Simulation summary

Calculations on MnCoIrSi (C2) with r²SCAN yield a net moment of 0.0 μB/atom.
With r2SCAN+U, we obtain for MoSbO4 (P-42_1m) (remark: not an altermagnet) a spin polarisation of a current along its best direction of 0.00 %, a largest altermagnetic splitting of 0.00 eV and a mean altermagnetic splitting of 0.000 eV.
With r2SCAN+U, we obtain for lithium manganese(III) oxide (LiMnO2) (C2/c) an energy of formation of -2.1 eV/atom. Experimentally, LiMnO2 (Pmmn) has a formation enthalpy of -839.4 kJ/mol (powder, 300 K).
Calculations on Y2CoTi2N5 (P-1) with r²SCAN yield a largest atomic moment of 1.71 μB and a lead of parallel spins over the best other order of -9 meV per magnetic atom.
With r2SCAN+rVV10, we obtain for Cu4AuPO4 (P-1) (remark: the magnetic order is undecided) a net moment of 0.0 μB/atom.
With r²SCAN, we obtain for NbV2Ga(201) (P4_2/mmc) a surface energy of 2.2 J/m2.
Calculations on KYO2 (R-3m) with r2SCAN+rVV10 yield a net moment of 0.0 μB/atom.
Calculations on ordered ZnTe0.5S0.5 (I4/mmm) with r2SCAN+rVV10 yield a volume of 27 Å³/atom.
Calculations on NiPd (P-6m2) (u: 4.0, double counting: fixed, bands: pbesol, kelvin: 600) with PBEsol+DMFT at 600 K with U = 4 eV and a fixed double counting yield a magnetic ions' share of the states at the poorer edge of the gap by DMFT, taken as 0 if there is no gap or a wide band sets it of 0.00 %.
Calculations on ThIrCu (Pnma) with r²SCAN yield a density of 13.83 g/cm³, an energy above competing phases of 75 meV/atom, a cohesive energy of 6.30 eV/atom and a states at Fermi level of 0.51 per eV per atom.
Calculations on Ba5TbTe3 (P4/nmm) with r²SCAN (remark: 4f moments left out; the magnetic order is undecided) yield a net moment of 0.1 μB/atom.
Calculations on Na3MoO4F (Pnma) with r2SCAN+rVV10 yield a volume of 14 Å³/atom.
With r²SCAN, we obtain for ZnHf2O5 (Cmcm) an energy of formation of -3.2 eV/atom.
Calculations on Mn3SiO8 (C2/m) with HSE06 yield a theoretical band gap of 2.4 eV.
Calculations on Zr3Cu5 (Cmcm) with r²SCAN yield a net moment of 0.0 μB/atom.
With HSE06, we obtain for Sr3La3Al3Ti2ReO18 (P1) a theoretical band gap of 1.8 eV.